Crystal	Symmetry	Case	Theory	Result	experimental value
orthorhombic LaLiMn₂O₆	Pmc2₁	-	r2SCAN meta-GGA	largest altermagnetic splitting 0.18 eV; mean altermagnetic splitting 0.023 eV; lead of the best altermagnetic order over the best other 2.4 meV per magnetic atom	-
tetragonal Cu₂H₂ReTi₂	I4mm	-	r2SCAN meta-GGA	magnetic moment 0.00 μB/atom	-
trigonal GaNOZn	P3m1	-	HSE06 hybrid DFT	calculated band gap 2.67 eV	-
Rb2AgFeF6	Fm-3m	-	HSE06 hybrid DFT	volume 16.8 Å³/atom	-
tetragonal BaNaO₆Ta₂	P4/mmm	-	r2SCAN meta-GGA	shear modulus 112 GPa; Young's modulus 284 GPa	-
SnO	Pca21	-	DFT (PBE)	density 5.14 g/cm³; energy above competing phases 7 meV/atom; cohesive energy 4.40 eV/atom	SnO (P4/nmm): cohesive energy 837.1 kJ/mol (enthalpy of atomisation at 298.15 K); SnO (tetragonal, P4/nmm): density 6.45 g/cm³ (298 K)
Ba3La2Al2O7(O2)2	I4/mmm	-	r2SCAN meta-GGA	formation energy -2.98 eV/atom	-
CsVO3	Pbcm	-	r2SCAN+rVV10	shear modulus 15.5 GPa; Young's modulus 39.9 GPa	-
rhombohedral F₃RbSn	R3m	-	r2SCAN+rVV10	density 4.21 g/cm³; cohesive energy 4.04 eV/atom	-
monoclinic Al₅CoFe	Cm	-	r2SCAN meta-GGA	formation energy -0.27 eV/atom	-
cubic Cu₃O₄Y	Pm-3n	-	DFT (PBE)	density 6.33 g/cm³; cohesive energy 4.82 eV/atom; states at Fermi level 0.46 per eV per atom	-
cubic GeO₆ReSr₂	Fm-3m	-	r2SCAN meta-GGA	formation energy -2.33 eV/atom	-
tetragonal F₄GePb	P4/nmm	-	r2SCAN+rVV10	density 6.84 g/cm³; energy above competing phases 69 meV/atom; cohesive energy 4.19 eV/atom	-
rhombohedral Na₂O₆SnTe	R3	-	DFT (PBE)	calculated band gap 2.44 eV	-
Tl3IrF6	P-3m1	-	HSE06 hybrid DFT	calculated band gap 3.22 eV	-
rhombohedral HgO₆PbSrW	R3	-	HSE06 hybrid DFT	calculated least direct gap 2.83 eV	-
MnRe2O8	P-3m1	-	r2SCAN meta-GGA	largest atomic moment 4.11 μB; magnetisation 0.00 T; lead of parallel spins over the best other order -7 meV per magnetic atom	-
ZrRh3B	Pm-3m	(111) surface	r2SCAN meta-GGA	surface energy 2.28 J/m2	-
CdNiPt2O6	Cmmm	-	r2SCAN meta-GGA	magnetic moment 0.00 μB/atom	-
monoclinic Na₁₁Ni₅O₁₆	Cm	-	r2SCAN+U	density 4.10 g/cm³; energy above competing phases 87 meV/atom	-
IrSeI	P213	-	optB86b-vdW	magnetic moment 0.00 μB/atom	-
orthorhombic Ba₄I₄OSe	I222	-	r2SCAN meta-GGA	density 4.52 g/cm³; energy above competing phases 103 meV/atom; cohesive energy 4.11 eV/atom	-
trigonal BaPo₂Rb₂	P-3m1	-	r2SCAN meta-GGA	calculated band gap 1.92 eV	-
monoclinic lithium manganese(III) oxide	-	-	r2SCAN+U+rVV10	formation energy -2.16 eV/atom	LiMnO2 (Pmmn): formation enthalpy -2.175 eV/atom (powder, 300 K)